DFT results

Calculations on Ba<sub>6</sub>BiLiN<sub>2</sub> (P-6m2) with AM05 yield a mean atomic volume of 35.2 Å^3/atom.

With MACE-MPA-0+D3(BJ) (machine-learned potential), we obtain for ordered Ga<sub>0.25</sub>Al<sub>0.75</sub>As<sub>0.75</sub>Sb<sub>0.25</sub> (Cm) a mean atomic volume of 24.0 Å^3/atom.

Calculations on ordered MgSn<sub>0.5</sub>Si<sub>0.5</sub>N<sub>2</sub> (Pm) with DFT-PBE yield a mean atomic volume of 12.7 Å^3/atom.

Calculations on Cu<sub>3</sub>In<sub>2</sub>O<sub>6</sub>Sc (C2/m) with SevenNet-0 (machine-learned potential) yield a mean atomic volume of 13.9 Å^3/atom.

Calculations on N<sub>4</sub>PbSi<sub>2</sub> (Pm) with PET-MAD-S 1.6 (machine-learned potential) yield a mean atomic volume of 12.3 Å^3/atom.

With PET-MAD-S 1.6+D3(BJ) (machine-learned potential), we obtain for ordered Mg<sub>0.5</sub>Cd<sub>0.5</sub>S<sub>0.25</sub>Se<sub>0.25</sub>Te<sub>0.5</sub> (Pmm2) a mean atomic volume of 29.3 Å^3/atom.

With DFT (LDA), we obtain for BiSbBr6 (C2) a mean atomic volume of 31.8 Å^3/atom.

Calculations on GeSn3O8 (P2/m) with DFT-r2SCAN yield a mean atomic volume of 11.4 Å^3/atom.

With DFT-PBE, we obtain for ordered In<sub>0.75</sub>Ga<sub>0.25</sub>P (P-43m) a mean atomic volume of 25.0 Å^3/atom.

Calculations on Bi<sub>2</sub>LiNbO<sub>6</sub> (Pm) with DFT-PBEsol yield a mean atomic volume of 16.1 Å^3/atom.

With PET-MAD-S 1.6 (machine-learned potential), we obtain for F<sub>12</sub>MgRb<sub>4</sub>SrZn<sub>2</sub> (I4/mmm) a mean atomic volume of 15.3 Å^3/atom.

Calculations on ordered Ga<sub>0.5</sub>Al<sub>0.5</sub>As<sub>0.5</sub>Sb<sub>0.5</sub> (P3m1) with MACE-MPA-0+D3(BJ) (machine-learned potential) yield a mean atomic volume of 25.5 Å^3/atom.

Calculations on GdFeO3-type O<sub>3</sub>RuSr with DFT-PBEsol yield a mean atomic volume of 11.8 Å^3/atom. When it is measured, the volume is 12.08 Å³/atom (diffraction).

With DFT-PBE, we obtain for ZnGeN2 (P3m1) a mean atomic volume of 12.0 Å^3/atom. In experiments on ZnGeN2 (Pna21), the volume is 11.40 Å³/atom (diffraction).

With DFT (LDA), we obtain for HfO<sub>4</sub>Si (I4<sub>1</sub>/amd) a mean atomic volume of 10.5 Å^3/atom. Measurements on it find a volume of 10.73 Å³/atom (diffraction).

With DFT-PBE, we obtain for rhombohedral perovskite AlLaO<sub>3</sub> a mean atomic volume of 11.2 Å^3/atom. As measured, AlLaO3 (R-3c) has a volume of 11.05 Å³/atom (diffraction).

With MACE-MPA-0 (machine-learned potential), we obtain for GaO<sub>3</sub>Sc (R-3) a mean atomic volume of 11.0 Å^3/atom.

Calculations on NTaZr (P31m) with MACE-MPA-0 (machine-learned potential) yield a mean atomic volume of 14.7 Å^3/atom.

With MACE-MPA-0 (machine-learned potential), we obtain for NiRu<sub>3</sub> (Cmc2<sub>1</sub>) a mean atomic volume of 13.2 Å^3/atom.

Calculations on C14 Laves phase Au<sub>2</sub>K with PET-MAD-S 1.6 (machine-learned potential) yield a mean atomic volume of 22.9 Å^3/atom. In experiments on Au2K (P63/mmc), the volume is 22.34 Å³/atom (diffraction).

Calculations on CdMnTe<sub>3</sub>Zn (Imm2) with DFT-PBEsol yield a mean atomic volume of 30.5 Å^3/atom.

With DFT-r2SCAN, we obtain for MgCd2ZnO4 (Pmmm) a mean atomic volume of 11.6 Å^3/atom.

With DFT-PBEsol, we obtain for B20 CoSi a mean atomic volume of 10.5 Å^3/atom.

Calculations on NiPd (R-3m) with DFT-PBE yield a mean atomic volume of 13.4 Å^3/atom.